First-principles data

According to r²SCAN+rVV10, CuSbP2Se6 [R-3] has a modulus of rigidity of 14 GPa and a Young modulus of 37 GPa.
According to r²SCAN+U, RbLa2Mn2O7 [I4/mmm] has a modulus of rigidity of 72 GPa and a Young modulus of 186 GPa.
According to r2SCAN, BaCa2RhO5(011) surface [Immm] has an ionization potential (IP) of 2.79 eV.
According to HSE06 with independent particles, Cu2MgSiTe4 [I-42m] has an electronic dielectric constant ε_∞ (HSE06, IPA) of 7.88 and an α_HSE06(248 nm) of 90.86 per μm.
At the r²SCAN, quasi-harmonic to first order level, ZrNi3Ge2 [C2/m] shows a mean linear thermal expansion coefficient at 300 K from r2SCAN of 10.4 10⁻⁶/K, a linear thermal expansivity α averaged from 300 K to 1000 K using the r2SCAN meta-GGA of 11.0 10⁻⁶/K, a Grüneisen γ (300 K, r²SCAN) of 1.87 and a r2SCAN thermal pressure coefficient at 300 K of 5.27 MPa/K.
According to r2SCAN, the (110) surface of Cu8Si [I4/mmm] has a surface energy per unit area of 1.66 J/m².
At the r2SCAN level, the (011) surface of Li3SbO4 [P2/c] shows a surface energy per unit area of 0.99 J/m².
According to HSE06, Ag2CuAsSe4 [I-4] has a calculated E_g^dir of 0.62 eV, a theoretical density of 5.64 g/cm^3 and an energy relative to competing phases of 7 meV per atom.
According to HSE06, LiNbO3-type ZnTiO3 has a magnetic moment of 0.00 μB per atom.
According to r2SCAN, YPd2Al3 [P6/mmm] has a volume per atom of 17.4 Å3/atom.
At the r2SCAN level, NiTiF6 [R-3] shows a ΔH_f of -3.15 eV atom⁻¹.
According to r²SCAN+U, MgMo2O4 [Fd-3m] has a MFP above which phonons contribute half of κ_L at 300 K from the Boltzmann transport equation with r²SCAN+U of 166.7 nm and a 4-phonon to total scattering rate ratio τ_4ph⁻¹/τ_tot⁻¹ for heat-carrying modes (phonon BTE, r2SCAN+U, 300 K) of 19.5 %.
At the HSE06 level, AgAsO3 [R-3] (temperature: 300) shows a BTE-predicted c-direction phonon thermal conductivity κ_ph at 300 K in HSE06 of 0.99 W m⁻¹ K⁻¹.
According to r2SCAN, orthorhombic Ag3Sn(001) surface has an E_vac − E_F of 4.35 eV.
At the phonons alone in PBEsol, with the spins held in order, at 300 K level, FePt5 [Cmmm] shows a phonon-limited electron MFP at 300 K of 9.7 nm and a ρ_ph(300 K) of 13.77 μΩ-cm.
According to LDA, the (10-11) surface of Y3Pd2 [R-3] has a surface energy per unit area of 1.17 J/m².
At the r²SCAN+rVV10 level, Cs2PtS2 [Immm] shows a phonon thermal conductivity κ_ph in the direction where it is highest, from the Boltzmann equation with r2SCAN at 300 K of 10.00 W m⁻¹ K⁻¹.
According to r²SCAN+rVV10, Al2Si4O10(O2) [P-1] has a phonon thermal conductivity κ_ph in the direction where it is highest, from the Boltzmann equation with r2SCAN at 300 K of 30.81 W m⁻¹ K⁻¹ and a κ_L enhancement of the isotopically pure crystal over natural abundance at 300 K in r2SCAN with van der Waals interactions of 0.32 %.
According to r2SCAN, FeIr5 [Cmmm] has a K_0 of 326 GPa.
According to r2SCAN, the (112) surface of Li3AuS2 [Ibam] has a surface energy per unit area of 0.54 J/m².
At the r²SCAN+D4 level, IrBi2 [P-1] shows a magnetic moment of 0.00 μB per atom.
According to r2SCAN, Th2PbC [P63/mmc] has a theoretical density of 11.06 g/cm^3, an energy relative to competing phases of 15 meV per atom, a cohesion energy of 6.06 eV atom⁻¹ and a N(E_F) of 0.53 per eV per atom.
According to r²SCAN+rVV10, Cu2InAlSe2S2 [P1] has a phonon thermal conductivity κ_ph in the direction where it is highest, from the Boltzmann equation with r2SCAN at 300 K of 5.57 W m⁻¹ K⁻¹.
At the r2SCAN level, MnNiSn [F-43m] shows a ΔH_f of -0.20 eV atom⁻¹.
At the Eliashberg theory (on r²SCAN's linear response, with PBEsol's spin-orbit correction) level, Ta2BN [Cmcm] shows a coherence length ξ of the defect-free superconductor of 204 nm, a λ⟨ω²⟩ (r2SCAN, with any SOC correction) of 687 meV² and a r2SCAN logarithmically averaged phonon energy ħω_log, with the spin-orbit coupling correction if any of 20.7 meV.
At the r²SCAN+rVV10 level, GeH3Cl(021) surface [Cmc21] shows a surface energy per unit area of 0.14 J/m².
According to strained cells' stresses (r²SCAN+rVV10), AgHg2AlSe4 [I-42m] has a longitudinal elastic modulus (AMSET input) of 75 GPa.
According to HSE06, double perovskite Sr2ScSbO6 [P21/c] has a lattice contribution to the a-axis thermal conductivity at 300 K (HSE06 + BTE) of 3.53 W m⁻¹ K⁻¹, a lattice thermal conductivity along the b axis at 300 K from the Boltzmann transport equation with HSE06 of 3.83 W m⁻¹ K⁻¹, a BTE-predicted c-direction phonon thermal conductivity κ_ph at 300 K in HSE06 of 3.52 W m⁻¹ K⁻¹, a MFP below which phonons contribute 50% of κ_lat at 300 K (HSE06, BTE) of 24.0 nm, a mean lattice contribution to the thermal conductivity at 300 K with all elements monoisotopic (Boltzmann equation, HSE06) of 3.64 W m⁻¹ K⁻¹ and a four-phonon scattering fraction for heat-carrying phonons at 300 K (BTE, HSE06) of 12.2 %.
At the r²SCAN's bands fitted to HSE06's (with spin-orbit coupling) level, orthorhombic GeTe shows a HSE06+SOC band gap of the bands used of 0.35 eV.
At the r2SCAN level, Y2CoIn8 [P4/mmm] shows a calculated band-gap energy of 0.00 eV. Experiment gives it a band gap of 0 eV (a metal, no gap).
At the r2SCAN level, SrLaMnSbO6 [Pc] shows a maximum local moment m_max of 4.14 Bohr magnetons, a magnetisation μ_0M of 0.00 T and a FM stabilisation energy against the most favourable competing order of -24 meV per magnetic atom.
At the the Bethe-Salpeter equation for an X-ray absorption spectrum (on r²SCAN's bands) level, Hf2ZrN4 [Cmcm] (remark: at one of N's 3 sites) shows a BSE-calculated cross-section σ at the first peak of the nitrogen K-edge NEXAFS spectrum of 1.70 Mb.